Calculated properties

r2SCAN+rVV10 predicts that RuPb2H6 (space group Fm-3m) has a net moment of 0.0 μB/atom. r2SCAN+rVV10 predicts that Lu2PBr2 (space group P-3m1) has a net moment of 0.0 μB/atom. r2SCAN with spin-orbit coupling predicts that CaGaSn intermetallic (space group P-6m2) has a band gap by r2SCAN with spin-orbit coupling of 0.00 eV and a topological band gap by r2SCAN of 0.00 eV. PBE0 gives BP (space group R3m) a net moment of 0.0 μB/atom. perturbation theory (r2SCAN) gives sodium scandium sulfide (NaScS2) (space group I4_1/amd) (temperature: 300, bands: hse06, carriers: holes, doping: 19) an electronic permittivity, as AMSET was given it of 6.2. DFT-r2SCAN gives Co2LaB2N (space group I4/mmm) an energy of formation of -0.7 eV/atom. DFT-PBE gives lithium nickel silicide (LiNiSi) (space group P-3m1) a density of 4.54 g/cm³, an energy above competing phases of -4 meV/atom, a cohesive energy of 4.07 eV/atom and a states at Fermi level of 0.34 per eV per atom. DFT-r2SCAN gives Ga3O7P (space group R3m) a density of 4.81 g/cm³, an energy above competing phases of -2 meV/atom and a cohesive energy of 5.10 eV/atom. When it is measured, the density is 4.843 g/cm³ (trigonal, calculated from X-ray cell). DFT-r2SCAN predicts that lithium tantalum phosphide (Li2TaP2) (space group P-3m1) has an energy of formation of -0.7 eV/atom. r2SCAN+rVV10 predicts that rubidium lithium arsenide (Rb3Li3As2) (space group R-3m) has a volume of 30 Å³/atom. DFT-r2SCAN predicts that PtBeGe (space group C2221) has an energy of formation of -0.4 eV/atom. r2SCAN+D4 gives Nb2TeO7 (space group P2_1/c) an energy of formation of -2.4 eV/atom. DFT-PBEsol gives Li3BiBrCl5 (space group P1) an energy of formation of -1.5 eV/atom. DFT-r2SCAN predicts that K2BeSiS4 (space group C2) has a calculated band gap of 3.7 eV. r2SCAN+D4 gives ScPS4 (space group C2/m) a volume of 23 Å³/atom. DFT-r2SCAN gives Li2ZnMo2N4 (space group P-3m1) a density of 6.52 g/cm³ and a cohesive energy of 4.51 eV/atom. DFT-r2SCAN predicts that ZnCd3Ge4O12 (space group R-3) has a density of 6.71 g/cm³, an energy above competing phases of 18 meV/atom and a cohesive energy of 4.37 eV/atom. r2SCAN+rVV10, under hydrostatic pressure gives bismuth selenide (Bi2Se3) (space group Immm) a bulk modulus under hydrostatic pressure of 26 GPa. DFT-r2SCAN gives InGa5 intermetallic (space group I-4m2) a density of 6.47 g/cm³, a cohesive energy of 2.65 eV/atom and a states at Fermi level of 0.353 per eV per atom. DFT-r2SCAN gives Bi2UO6 (space group P-3m1) a net moment of 0.0 μB/atom. r2SCAN+rVV10 gives In3P2SBr (space group Pmn2_1) a hole mass in the heaviest direction of 6.89 mₑ, a holes' distance to the next band at their edge of 0.16 eV, an electrons' least distance to the next band, among the states near their edge of 0.45 eV, a holes' least distance to the next band, among the states near their edge of 0.09 eV and a mean electron mass within the layers of 0.16 mₑ. rev-vdW-DF2 gives PbTlSeF (space group R3m) a net moment of 0.0 μB/atom. DFT-r2SCAN predicts that layered RhLiO2 has a density of 6.27 g/cm³, an energy above competing phases of -15 meV/atom and a cohesive energy of 4.60 eV/atom. DFT-PBEsol predicts that YTh intermetallic (space group P4/mmm) has a volume of 31 Å³/atom. DFT-r2SCAN predicts that MgHgSn intermetallic (space group P4mm) has a share of sunlight that a flat surface absorbs of 15 %, a plasmonic quality −ε1/ε2 at 532 nm of 1.91, a reflectance at 532 nm of 85 %, a transmittance of daylight through a film 10 nm thick of 14 %, a contrast of the reflectance between polarisations at 532 nm of 2 points and a ratio of the second-greatest to the greatest of the three principal plasma energies of 1. DFT-HSE06 gives KZn(BH4)Cl2 (space group P21/m) a calculated band gap of 6.5 eV. r2SCAN+rVV10 predicts that cesium zirconium iodide (Cs2ZrI6) (space group P-3m1) has a calculated band gap of 2.0 eV. the Bethe-Salpeter equation (on r2SCAN's bands) gives K2Ge2Si2O7 (space group P-3m1) a binding energy of the lowest singlet exciton by the Bethe-Salpeter equation of 0.955 eV, a height of the first bright exciton above the lowest singlet of 0.000 meV, a separation of the lowest singlet from the first that isn't dark of 0.000 meV, a total oscillator strength of the first bright exciton of 7.78 per nm³, a best-polarised oscillator strength of the first bright exciton of 11.7 per nm³ and a height of the lowest singlet exciton above the lowest triplet of 890.2 meV. DFT-r2SCAN gives CsHBr2 (space group C2/m) a change of the mean refractive index with pressure of 81.85 10⁻³ per GPa, a largest stress-optic coefficient of 77.93 per TPa and a largest acousto-optic figure of merit for longitudinal sound of 143.6 10⁻¹⁵ s³/kg. DFT-r2SCAN predicts that barite-type RbClO4 has a highest vibration at Γ, without the longitudinal shift of 1186 cm⁻¹, a strongest Raman line between 700 and 1400 cm⁻¹ of 947 cm⁻¹, a scattering efficiency of the strongest Raman line between 700 and 1400 cm⁻¹ of 80.5 10⁻⁹ per cm and steradian, a scattering efficiency of all the Raman lines between 700 and 1400 cm⁻¹, longitudinal ones aside of 99.5 10⁻⁹ per cm and steradian and a share of the strongest Raman line between 700 and 1400 cm⁻¹ in the spectrum's area of 53 %. DFT-HSE06 predicts that CrSBr (space group Pmmn) has a calculated band gap of 1.8 eV. In experiments on it, the optical gap is 1.34 eV (295 K, exciton resonance from polarised reflectance). PBEsol, for the best-conducting or the mean polarisation gives barium silver oxide (BaAgO2) (space group P4/mmm) (wavelength: 633, thickness: 200) an energy of the lowest plasmon for the best-conducting or the mean polarisation of 2.27 eV and a photon energy at which transitions between bands give an ε2 of 1 for the best-conducting or the mean polarisation of 0.98 eV.